Calculated properties

1. TiTaWVC$_2$ in Pm, SL with (m, n) = (2, 2): r²SCAN N(E) within ~0.4 eV of E$_F$ 0.396 states/eV per atom
2. CoZnOSe in P3m1: LDA+U (remark: doubtful: the average over energy may be far from the value at the Fermi level itself, and can even change the other way) N(E) within ~0.4 eV of E$_F$ 0.232 states/eV per atom
3. InGaPSb in P3m1: PW91 N(E) within ~0.4 eV of E$_F$ 0.178 states/eV per atom
4. fcc Ir in Fm-3m: r²SCAN N(E) within ~0.4 eV of E$_F$ 0.913 states/eV per atom, ħω_p (directional average) 10.71 eV, direction-averaged ρλ 3.733 10⁻¹⁶ Ω m²; vs observed: Ir (Fm-3m): product of resistivity and mean free path = 3.8 10⁻¹⁶ Ω m² (film, 295 K, by Fuchs' model, Fuchs-Sondheimer fit of resistivity against thickness)